## AlYO3 in R32
MACE-MPA-0 (machine-learned potential) results
shear modulus (Hill average): 75.19 GPa
Young's modulus (Hill average): 197.1 GPa
elastic constant C11: 305.6 GPa
elastic constant C12: 140.6 GPa
elastic constant C13: 114.0 GPa
elastic constant C33: 234.0 GPa

## Cu3AuMg2 in R-3m
SevenNet-l3i5 (machine-learned potential) results
shear modulus (Hill average): 29.26 GPa
Young's modulus (Hill average): 79.75 GPa
elastic constant C11: 141.0 GPa
elastic constant C12: 74.97 GPa
elastic constant C13: 75.61 GPa
elastic constant C33: 137.3 GPa

## SnIn2Au3 in C2/m
PET-OMat-S (machine-learned potential) results
shear modulus (Hill average): 8.78 GPa
Young's modulus (Hill average): 24.75 GPa
Poisson's ratio (Hill average): 0.410
longitudinal speed of sound in a polycrystal: 2.241 km/s
transverse speed of sound in a polycrystal: 0.876 km/s
elastic Debye temperature: 104.4 K

## diamond-cubic Ge
GFN1-xTB (tight binding) results
shear modulus (Hill average): 32.73 GPa
Young's modulus (Hill average): 84.84 GPa
elastic constant C11: 103.8 GPa
elastic constant C12: 52.20 GPa
elastic constant C44: 38.36 GPa
Poisson's ratio (Hill average): 0.296
experiment: shear modulus = 54.6 GPa, Young's modulus = 131.6 GPa (isotropic aggregate from single-crystal elastic data), C11 = 126 GPa (cubic, single crystal), C12 = 48.26 GPa (diamond, single crystal, 298 K), C44 = 66.7 GPa (cubic, single crystal), Poisson's ratio = 0.28

## Ti2N2O in Cmc21
PBEsol results
shear modulus (Hill average): 28.02 GPa
Young's modulus (Hill average): 77.07 GPa
Poisson's ratio (Hill average): 0.376
longitudinal speed of sound in a polycrystal: 7.012 km/s
transverse speed of sound in a polycrystal: 3.131 km/s

## MoGe2C3 in P63mc
PET-OMat-S (machine-learned potential) results
shear modulus (Hill average): 85.19 GPa
Young's modulus (Hill average): 219.8 GPa
elastic constant C11: 300.3 GPa
elastic constant C12: 119.0 GPa
elastic constant C13: 89.25 GPa
elastic constant C33: 376.3 GPa

## VAgO3 in Fd-3m, using the AgSbO3 cell parameters
PET-MAD-S 1.6+D3(BJ) (machine-learned potential) results
shear modulus (Hill average): 19.37 GPa
Young's modulus (Hill average): 54.36 GPa
elastic constant C11: 114.4 GPa
elastic constant C12: 83.68 GPa
elastic constant C44: 22.60 GPa
Poisson's ratio (Hill average): 0.404

## MnHgS2 in Cm
MACE-MPA-0 (machine-learned potential) results
shear modulus (Hill average): 12.69 GPa
Young's modulus (Hill average): 34.89 GPa
Poisson's ratio (Hill average): 0.375
longitudinal speed of sound in a polycrystal: 3.437 km/s
transverse speed of sound in a polycrystal: 1.537 km/s
elastic Debye temperature: 177.2 K

## AgAuTe in Cmcm
optB88-vdW results
remark: doubtful: it relaxed to a cell whose proportions differ from the given one's by over 8%
shear modulus (Hill average): 15.77 GPa
Young's modulus (Hill average): 41.99 GPa
Poisson's ratio (Hill average): 0.331
longitudinal speed of sound in a polycrystal: 2.556 km/s
transverse speed of sound in a polycrystal: 1.284 km/s
elastic Debye temperature: 146.6 K

## diamond cubic Si
r²SCAN results
shear modulus (Hill average): 69.39 GPa
Young's modulus (Hill average): 168.2 GPa
elastic constant C11: 168.5 GPa
elastic constant C12: 61.46 GPa
elastic constant C44: 82.56 GPa
experiment: shear modulus = 66.2 GPa, Young's modulus = 179 GPa (diamond cubic, 298 K), C11 = 165.8 GPa (cubic, 298 K), C12 = 65.2 GPa (single crystal, 300 K), C44 = 79.6 GPa (single crystal, 298 K, adiabatic)

## NiPt2Fe in P3m1
EAM (force field) results
shear modulus (Hill average): 53.79 GPa
Young's modulus (Hill average): 148.0 GPa
elastic constant C11: 282.7 GPa
elastic constant C12: 191.8 GPa
elastic constant C13: 141.8 GPa
elastic constant C33: 272.5 GPa

## zinc-blende BP in F-43m
SevenNet-l3i5 (machine-learned potential) results
shear modulus (Hill average): 54.59 GPa
Young's modulus (Hill average): 144.7 GPa
elastic constant C11: 189.6 GPa
elastic constant C12: 112.1 GPa
elastic constant C44: 68.66 GPa
Poisson's ratio (Hill average): 0.325
experiment: shear modulus = 157 GPa (polycrystal, derived from nanoindentation modulus and X-ray bulk modulus), Young's modulus = 324 GPa, C11 = 315 GPa (293 K), C12 = 100 GPa (293 K), C44 = 160 GPa (293 K), Poisson's ratio = 0.15 (polycrystal, derived from nanoindentation modulus and X-ray bulk modulus)

## ordered AgCl0.8Br0.2 in C2/m
MACE-MPA-0 (machine-learned potential) results
shear modulus (Hill average): 5.61 GPa
Young's modulus (Hill average): 16.11 GPa

## PdCoSi2 in P4/mmm
PET-OMat-S (machine-learned potential) results
shear modulus (Hill average): 23.84 GPa
Young's modulus (Hill average): 68.25 GPa
elastic constant C11: 206.0 GPa
elastic constant C12: 151.4 GPa
elastic constant C13: 142.2 GPa
elastic constant C33: 207.7 GPa

## BiInCuNi2 in P3m1
SevenNet-0 (machine-learned potential) results
shear modulus (Hill average): 15.66 GPa
Young's modulus (Hill average): 43.87 GPa
elastic constant C11: 119.9 GPa
elastic constant C12: 84.09 GPa
elastic constant C13: 63.11 GPa
elastic constant C33: 66.49 GPa

## Al in Fm-3m
EAM (force field) results
shear modulus (Hill average): 25.66 GPa
Young's modulus (Hill average): 69.09 GPa
elastic constant C11: 104.6 GPa
elastic constant C12: 59.95 GPa
elastic constant C44: 28.16 GPa
Poisson's ratio (Hill average): 0.346
experiment: shear modulus = 26 GPa (typical value), Young's modulus = 69 GPa (bulk), C11 = 106.8 GPa (fcc, single crystal), C12 = 61.3 GPa (cubic, single crystal, 298 K), C44 = 28 GPa (fcc, single crystal, 298 K), Poisson's ratio = 0.33 (>99.5% pure)

## CdBrI in P-4m2
PET-OMAD-S+D3(BJ) (machine-learned potential) results
shear modulus (Hill average): 6.93 GPa
Young's modulus (Hill average): 18.55 GPa
elastic constant C11: 36.69 GPa
elastic constant C12: 10.24 GPa
elastic constant C13: 16.35 GPa
elastic constant C33: 19.29 GPa

## ZrHfSr2O6 in P4mm
SevenNet-0 (machine-learned potential) results
shear modulus (Hill average): 66.90 GPa
Young's modulus (Hill average): 174.3 GPa
elastic constant C11: 274.8 GPa
elastic constant C12: 117.4 GPa
elastic constant C13: 84.07 GPa
elastic constant C33: 222.3 GPa

## PbCsCl3 in Pm-3m, using the CsHgCl3 cell parameters
PBE results
shear modulus (Hill average): 13.14 GPa
Young's modulus (Hill average): 36.00 GPa
elastic constant C11: 103.6 GPa
elastic constant C12: 17.58 GPa
elastic constant C44: 4.19 GPa
experiment: unstrained PbCsCl3 (Pm-3m): C44 = 5.04 GPa (by ultrasound); unstrained PbCsCl3 (cubic perovskite, Pm-3m): shear modulus = 5.67 GPa (323 K, Hill average of single-crystal constants, pulse ultrasonic elastic constants)

## MoCr2N3 in P-62c
SevenNet-l3i5 (machine-learned potential) results
shear modulus (Hill average): 146.3 GPa
Young's modulus (Hill average): 384.8 GPa
highest zone-centre vibration of the computed cell: 641.5 cm⁻¹
energy relative to the P-62m order with 50% unlike pairs: 0.127 meV/atom
Poisson's ratio (Hill average): 0.315
longitudinal speed of sound in a polycrystal: 8.478 km/s

## SnSiO4 in Cmmm
rigid-ion Morse (force field) results
shear modulus (Hill average): 118.3 GPa
Young's modulus (Hill average): 308.2 GPa
Poisson's ratio (Hill average): 0.302
longitudinal speed of sound in a polycrystal: 8.489 km/s
transverse speed of sound in a polycrystal: 4.522 km/s
elastic Debye temperature: 696.3 K

## ordered Zr0.25Ti0.75Si in Pmmm
PET-OMAD-S (machine-learned potential) results
shear modulus (Hill average): 41.00 GPa
Young's modulus (Hill average): 111.0 GPa
Poisson's ratio (Hill average): 0.354
longitudinal speed of sound in a polycrystal: 6.140 km/s
transverse speed of sound in a polycrystal: 2.919 km/s
elastic Debye temperature: 396.6 K

## Ag3Fe3Sb2 in P4mm
MACE-MPA-0 (machine-learned potential) results
shear modulus (Hill average): 21.79 GPa
Young's modulus (Hill average): 59.85 GPa
elastic constant C11: 124.0 GPa
elastic constant C12: 65.38 GPa
elastic constant C13: 60.58 GPa
elastic constant C33: 95.30 GPa

## ZnCd5S5Se in P3m1
Stillinger-Weber (force field) results
shear modulus (Hill average): 39.89 GPa
Young's modulus (Hill average): 99.07 GPa
elastic constant C11: 119.7 GPa
elastic constant C12: 39.25 GPa
elastic constant C13: 33.57 GPa
elastic constant C33: 123.5 GPa

## Al2NiCo in Fm-3m
EAM (force field) results
shear modulus (Hill average): 27.00 GPa
Young's modulus (Hill average): 75.21 GPa
elastic constant C11: 123.2 GPa
elastic constant C12: 113.4 GPa
elastic constant C44: 68.30 GPa
Poisson's ratio (Hill average): 0.393

## Pd2MnNiO4 in C2/m
PET-OMat-S (machine-learned potential) results
shear modulus (Hill average): 70.32 GPa
Young's modulus (Hill average): 181.7 GPa

## CoRuSi4 in R-3m
PET-OMat-S (machine-learned potential) results
shear modulus (Hill average): 44.64 GPa
Young's modulus (Hill average): 122.5 GPa
elastic constant C11: 202.6 GPa
elastic constant C12: 118.3 GPa
elastic constant C13: 143.8 GPa
elastic constant C33: 221.3 GPa

## TaLi2SbO6 in P4/m
SevenNet-l3i5 (machine-learned potential) results
shear modulus (Hill average): 94.10 GPa
Young's modulus (Hill average): 231.9 GPa
elastic constant C11: 230.9 GPa
elastic constant C12: 116.3 GPa
elastic constant C13: 48.98 GPa
elastic constant C33: 425.0 GPa

## Ga6AsSb5 in Cm
PET-MAD-S 1.6 (machine-learned potential) results
shear modulus (Hill average): 31.40 GPa
Young's modulus (Hill average): 78.17 GPa
Poisson's ratio (Hill average): 0.245
Vickers hardness (empirical estimate): 4.741 GPa
longitudinal speed of sound in a polycrystal: 4.119 km/s
transverse speed of sound in a polycrystal: 2.394 km/s

## AlIn2P3 in P3m1
PET-OMat-S (machine-learned potential) results
shear modulus (Hill average): 35.29 GPa
Young's modulus (Hill average): 89.75 GPa
elastic constant C11: 118.0 GPa
elastic constant C12: 42.12 GPa
elastic constant C13: 34.61 GPa
elastic constant C33: 130.9 GPa

## zinc-blende GaN
PET-OMAD-S (machine-learned potential) results
shear modulus (Hill average): 99.98 GPa
Young's modulus (Hill average): 252.9 GPa
elastic constant C11: 260.4 GPa
elastic constant C12: 138.8 GPa
elastic constant C44: 139.5 GPa
Poisson's ratio (Hill average): 0.265
experiment: C11 = 285 GPa (4.7 K, picosecond acoustics); GaN (F-43m): Young's modulus = 293 GPa (film, Berkovich nanoindentation), C12 = 149 GPa (film, 515 nm, 295 K, surface Brillouin scattering), C44 = 157.7 GPa (film, 515 nm, 295 K, surface Brillouin scattering); GaN (P63mc): shear modulus = 118 GPa, Poisson's ratio = 0.23 (biaxial strain, survey of literature data, x-ray lattice strain)

## Sb2S3 in R-3m
PBE+D3(BJ) results
shear modulus (Hill average): 25.60 GPa
Young's modulus (Hill average): 62.87 GPa
elastic constant C11: 101.3 GPa
elastic constant C12: 28.48 GPa
elastic constant C13: 20.54 GPa